Computed values

With PBE, we obtain for Ti10CoHg6 (P-31m) a formation energy of 0.01 eV per atom.
With r2SCAN, we obtain for Li12Mn4SO11 (Amm2) (remark: not the ground state) a largest spin moment on one atom of 3.062 μB.
Calculations on B2 NiAl (Pm-3m) with PW91 (remark: without LO-TO splitting) yield a highest zone-center phonon frequency of 286 cm⁻¹.
With PBE, we obtain for Sn2Ge3SiN8 (C2) (biaxially strained by +1.2% in the (001) plane) a mean electron effective mass of 0.16 electron masses.
With PET-OMat-S (machine-learned potential), we obtain for Ag3Cu3Sn2 (Pmm2) a bulk modulus of 85 GPa.
With PBEsol, we obtain for Mn4Te3Se (Pm-3m) (in the unit cell of Ca4Te3Se) a calculated band gap of 0.00 eV.
Calculations on rhombohedral GeTe (biaxially strained by +1.5% in the (0001) plane) with revPBE yield a volume of 30.0 Å³ per atom. Measurements on unstrained GeTe (Fm-3m) find a volume of 26.81 Å³/atom (diffraction).
Calculations on W2V3C5 (I-4m2) with PET-MAD-S 1.6 (machine-learned potential) yield a shear modulus (Hill average) of 56.41 GPa, a Young's modulus (Hill average) of 156.1 GPa, an elastic constant C11 of 292.3 GPa, an elastic constant C12 of 178.8 GPa, an elastic constant C13 of 192.8 GPa and an elastic constant C33 of 301.6 GPa.
Calculations on IrCoSi4 (P4/mmm) with PET-OMat-S (machine-learned potential) yield a volume of 14.2 Å³ per atom.
Calculations on K2AuGaI6 (P4/mmm) with SevenNet-0 (machine-learned potential) yield a formation energy of -0.84 eV per atom.
With MACE-MPA-0 (machine-learned potential), we obtain for Al6AsSb5 (Cm) a lowest optical phonon at the zone centre (negative if imaginary) of 55.44 cm⁻¹.
Calculations on CsAu3AsCl (P3m1) (in the unit cell of CsAu3PCl) with HSE06@PBE yield a calculated smallest direct gap of 1.215 eV.
Calculations on MnCoPd3Ni3 (P-4m2) (biaxially strained by +1.5% in the (100) plane) with PET-OMat-S (machine-learned potential) yield a volume of 13.1 Å³ per atom.
With r2SCAN, we obtain for a 2D slab of InGaSe2 (in-plane ε_xx = ε_yy = +1.5%) an energy relative to the unstrained cell of 4.156 meV/atom and a mean in-plane stress, positive in tension of 1.259 N/m.
Calculations on PbCaZrTiO6 (F-43m) with PBE yield a formation energy of -2.71 eV per atom.
With MACE-MPA-0 (machine-learned potential), we obtain for hexagonal-diamond Ge (P63/mmc) (initially hexagonal diamond) an elastic constant C44 of 41.48 GPa, an energy relative to the P63/mmc structure of -2.98 meV/atom, a Poisson's ratio (Hill average) of 0.246, a Vickers hardness (empirical estimate) of 7.097 GPa, a longitudinal speed of sound in a polycrystal of 5.222 km/s and a transverse speed of sound in a polycrystal of 3.031 km/s. When Ge (Fd-3m) is measured, the Poisson's ratio is 0.278 (close to -s12/s11, cube-axis value), the longitudinal speed of sound is 5.41 km/s and the transverse speed of sound is 3.18 km/s (298 K, quasi-isotropic). When Ge (diamond, Fd-3m) is measured, the Knoop hardness is 800 kgf/mm² (298 K).
Calculations on W7Nb (P-4m2) with rVV10 (remark: doubtful) yield a density of states within about 0.2 eV of the Fermi level of 0.474 states/eV per atom.
With PET-MAD-S 1.6 (machine-learned potential), we obtain for Cs4PCl (P-6m2) (remark: without LO-TO splitting) a highest zone-center phonon frequency of 148 cm⁻¹.
Calculations on TiNi2Zn (Fm-3m) with vdW-DF-C09 yield a volume of 12.2 Å³ per atom.
Calculations on Si2GeSn (R3m) (under uniaxial strain of -1% in the [11-20] direction) with GFN1-xTB (tight binding) yield an energy relative to the unstrained cell of 0.739 meV/atom and a uniaxial stress, positive in tension of -0.905 GPa.
Calculations on GeTiO4 (I41md) with rigid-ion Morse (force field) yield a volume of 9.9 Å³ per atom.
Calculations on BAl3As3Sb (Ima2) with PBEsol yield a density of 4.175 g/cm³, a mean distance to the nearest neighbour of 2.293 Å, a lattice constant a of 7.869 Å, a lattice constant b of 7.923 Å, a lattice constant c of 11.18 Å and a mean distance from the B site to its 4 nearest neighbours of 2.201 Å.
Calculations on AlGa2N3 (Imm2) (biaxially strained by +1.5% in the (001) plane) with PBEsol yield a volume of 11.2 Å³ per atom.
With optB88-vdW, we obtain for Rb2Sn2O5 (P4/mmm) an elastic constant C33 of 88.89 GPa, an elastic constant C44 of 31.06 GPa, a Poisson's ratio (Hill average) of 0.314, a longitudinal speed of sound in a polycrystal of 4.662 km/s, a transverse speed of sound in a polycrystal of 2.430 km/s and an elastic Debye temperature of 314.1 K.
With PBE, we obtain for GaAlNAs (Pmm2) (in the unit cell of GaAlNP) a mean distance to the nearest neighbour of 2.074 Å and a mean distance from the As site to its 4 nearest neighbours of 2.350 Å.
Calculations on ZrW3O8 (P1) with PET-MAD-S 1.6 (machine-learned potential) yield a lowest optical phonon at the zone centre (negative if imaginary) of 130.6 cm⁻¹.
With LDA, we obtain for ScNbCo2Bi2 (R3m) (on the lattice of ScNbCo2Sb2) a mean distance to the nearest neighbour of 2.510 Å and a mean distance from the Bi site to its first shell of neighbours of 2.727 Å.
Calculations on SrBi2O6 (P-31m) (under uniaxial strain of +3% in the [0001] direction, other dimensions fixed) with HSE06@PBE yield a calculated smallest direct gap of 2.873 eV.
Calculations on TaNbAsP (Imm2) (-3% (001) biaxial strain, out-of-plane dimension fixed) with PBE yield a density of states within about 0.2 eV of the Fermi level of 0.137 states/eV per atom, an energy relative to the unstrained cell of 47.79 meV/atom and a mean in-plane stress, positive in tension of -16.05 GPa.
With MACE-MPA-0 (machine-learned potential), we obtain for Ga4C (R-3m) an elastic constant C44 of 17.40 GPa, a Poisson's ratio (Hill average) of 0.319, a longitudinal speed of sound in a polycrystal of 3.523 km/s, a transverse speed of sound in a polycrystal of 1.815 km/s and an elastic Debye temperature of 225.1 K.
With WC, we obtain for NbW2C3 (P-6m2) (P3m1 ordered phase, 33% dissimilar pairs) a calculated band gap of 0.00 eV.
Calculations on CsCl-type RbCl (biaxially strained by +1% in the (111) plane) with HSE06 yield a calculated band gap of 6.03 eV. When unstrained RbCl (rocksalt, Fm-3m) is measured, the band gap is 8.2 eV (80 K, direct, Γ15(3/2)-Γ1 interband threshold, optical absorption).